MgSn<sub>5</sub>O<sub>6</sub> [Cm, no. 8] by PBE => mean atomic volume 18.8 Å^3/atom
alpha-SnO [P4/nmm, no. 129], +2.4% equibiaxial strain in (001) by optB88-vdW => mean atomic volume 19.6 Å^3/atom; vs experiment: unstrained SnO (P4/nmm): volume = 17.48 Å³/atom (diffraction)
ordered Sn<sub>0.2</sub>Si<sub>0.3</sub>Ge<sub>0.5</sub> [R3m, no. 160], uniaxial strain ε = -0.75% along [0001] by GFN1-xTB (tight binding) => mean atomic volume 24.8 Å^3/atom
ordered PbZr<sub>0.5</sub>Ti<sub>0.5</sub>O<sub>3</sub> [I4mm, no. 107], +1% equibiaxial strain in (001) by PBEsol => mean atomic volume 13.4 Å^3/atom
Ba<sub>2</sub>PbSn<sub>3</sub>O<sub>9</sub> [P4/mmm, no. 123], pressure: 5 GPa by r²SCAN => mean atomic volume 13.6 Å^3/atom
K4PCl [P-6m2] by PBE => mean atomic volume 33.1 Å^3/atom
Ti<sub>4</sub>HfCN<sub>4</sub> [R3m, no. 160] by LDA => mean atomic volume 9.7 Å^3/atom
CoGe<sub>2</sub> [Cmce, no. 64], pressure: 8 GPa by PBEsol => mean atomic volume 13.4 Å^3/atom
ZrVSiGe [Pmm2, no. 25], -1.2% equibiaxial strain in (001) by PBEsol => mean atomic volume 15.9 Å^3/atom
rock-salt HgS [Fm-3m, no. 225] by PBEsol => mean atomic volume 20.4 Å^3/atom; vs experiment: HgS (F-43m): volume = 25.05 Å³/atom (diffraction)
LuCuSn [P6<sub>3</sub>mc, no. 186], -0.8% equibiaxial strain in (10-10) by PBEsol => mean atomic volume 19.6 Å^3/atom
ordered Sn<sub>0.5</sub>Ge<sub>0.5</sub>O<sub>2</sub> [Imm2, no. 44] by r²SCAN => mean atomic volume 10.7 Å^3/atom
Sc4Se3Te3 [C2/m] by rev-vdW-DF2 => mean atomic volume 27.1 Å^3/atom
Ca3Cu2O4Cl2 [I4/mmm], +1.2% uniaxial strain along [001] by PET-OMat-S (machine-learned potential) => mean atomic volume 15.0 Å^3/atom
AsNbO<sub>4</sub> [P-4m2, no. 115] by PBE => mean atomic volume 11.4 Å^3/atom
Rb<sub>2</sub>Se<sub>3</sub> [Cmc2<sub>1</sub>, no. 36], uniaxial strain ε = -0.75% along [010] by vdW-DF-C09 => mean atomic volume 32.0 Å^3/atom; vs experiment: unstrained Rb2Se3 (Cmc21): volume = 34.02 Å³/atom (diffraction)
Hf<sub>6</sub>CN<sub>3</sub> [Pm, no. 6], +1.5% equibiaxial strain in (100) by PBEsol => mean atomic volume 14.1 Å^3/atom
TiSiO<sub>4</sub> [F222, no. 22] by PBE => mean atomic volume 17.0 Å^3/atom
Sc2CoZrO6 [Fm-3m] by MACE-MPA-0 (machine-learned potential) => mean atomic volume 11.9 Å^3/atom
ZrTi<sub>2</sub>VSi<sub>8</sub> [Pmm2, no. 25] by LDA => mean atomic volume 13.9 Å^3/atom
CsCl-type LaIn [Pm-3m] by vdW-DF => mean atomic volume 33.0 Å^3/atom
MoAg [Pmma, no. 51] by PBE => mean atomic volume 16.5 Å^3/atom
Ti<sub>2</sub>N<sub>2</sub>O [Cmc2<sub>1</sub>, no. 36], -1% equibiaxial strain in (100) by PBEsol => mean atomic volume 16.1 Å^3/atom
ordered Ba<sub>0.5</sub>Sr<sub>0.5</sub>TiO<sub>3</sub> [P4/mmm, no. 123] by CHGNet 0.3.0 (machine-learned potential) => mean atomic volume 12.7 Å^3/atom